DFT results

[optB86b-vdW] NaLiSe (space group P42/mmc): average volume per atom = 23 A^3/atom
[DFT (PBEsol)] Ca2Co3Ag (space group R-3m, rhombohedral): magnetic moment per atom = 0.6 μ_B/atom
[r2SCAN meta-GGA] HfWTiN3 (space group P-3m1, trigonal): DOS near EF (about ±0.4 eV) = 0.443 states/eV per atom
[DD-r2SCANH] SrThF6 (space group Fm-3m): computed smallest valence-to-conduction band gap at the same k-point = 12.87 eV
[DFT (PBEsol)] InGaS2Se (space group Cm, monoclinic), (001) in-plane biaxial strain of +0.75%: computed smallest valence-to-conduction band gap at the same k-point = 0.384 eV
[r2SCAN meta-GGA] PdB3 (space group P-6m2, hexagonal): DOS near EF (about ±0.2 eV) = 0.300 states/eV per atom, mean Fermi speed = 5.780 10⁵ m/s, isotropically averaged Drude plasma energy = 6.213 eV, intraband plasma energy for polarisation parallel to the basal plane = 4.790 eV, intraband plasma energy for polarisation parallel to the c axis = 8.363 eV, ⟨ρλ⟩ (orientational average) = 8.878 10⁻¹⁶ Ω m²
[HISS+SOC] KB3S5 (space group P1, triclinic): computed Eg = 4.1 eV
[vdW-DF2] Cs2MoBr5 (space group P4/mmm) (remark: not the ground state): maximum site-projected spin moment = 2.455 Bohr magnetons
[r2SCAN+D3(BJ)-ATM] LaRu2GeP (space group I4mm), +2% biaxial strain in the (001) plane, other dimensions held: DOS near EF (about ±0.2 eV) = 0.407 states/eV per atom, E_strain = 16.80 meV/atom, ⟨σ∥⟩ (tension positive) = 7.280 GPa
[HSEsol] Al3BAs4 (space group Amm2, orthorhombic): computed smallest valence-to-conduction band gap at the same k-point = 1.165 eV
[DFT-LDA] In2Al2N3P (space group Cm, monoclinic): average volume per atom = 15 A^3/atom
[OFR2] AgInTe2 (space group P3m1): average volume per atom = 33 A^3/atom [experimental value: AgInTe2 (I-42d): volume 33.02 Å³/atom (diffraction)]
[HSE06 hybrid DFT] SrNiRuGe2 (space group I-4m2, tetragonal), (001) in-plane biaxial strain of -1.5%: lowest zone-centre optic mode frequency (negative when imaginary) = 132.9 1/cm
[rVV10] CrIrTe (space group Cmcm, orthorhombic): E_form = -0.2 eV atom⁻¹
[mBEEF] Ta3Sn (space group Pm-3n, cubic): DOS near EF (about ±0.4 eV) = 0.988 states/eV per atom
[PET-OMat-S (machine-learned potential)] Y2RuNiZn (space group Imm2, orthorhombic): average volume per atom = 19 A^3/atom
[DFT (PBEsol)] Ba4Te3O (space group Pm-3m, cubic): CBM effective mass = 0.36 m_e
[HSE06 hybrid DFT] Pb3Sn2SeTe4 (space group I4mm): computed Eg = 0.5 eV
[MACE-MPA-0 (machine-learned potential)] VZrCrRu (space group P4mm, tetragonal): E_form = -0.2 eV atom⁻¹
[SCAN+rVV10] NaTlSeTe (space group I212121) (remark: doubtful: it includes the strain energy of another functional's geometry): E_form = -0.5 eV atom⁻¹
[DFT (PBEsol)] BaSbSi (space group P-6m2, hexagonal): DOS near EF (about ±0.2 eV) = 0.585 states/eV per atom, mean Fermi speed = 6.058 10⁵ m/s, isotropically averaged Drude plasma energy = 4.806 eV, intraband plasma energy for polarisation parallel to the basal plane = 5.290 eV, intraband plasma energy for polarisation parallel to the c axis = 3.651 eV, ⟨ρλ⟩ (orientational average) = 15.45 10⁻¹⁶ Ω m²
[DFT (PBEsol)] Hf3ZrCN3 (space group I4mm, tetragonal), at the lattice parameters of Hf3TiCN3: room-temperature resistivity = 10 uOhm cm
[rev-vdW-DF2] MoP (molybdenum phosphide) (space group Cmcm, orthorhombic) (remark: doubtful: it includes the strain energy of another functional's geometry): E_form = -0.4 eV atom⁻¹
[vdW-DF3-opt1] Ag3Al2GaSe6 (space group C2, monoclinic): average volume per atom = 24 A^3/atom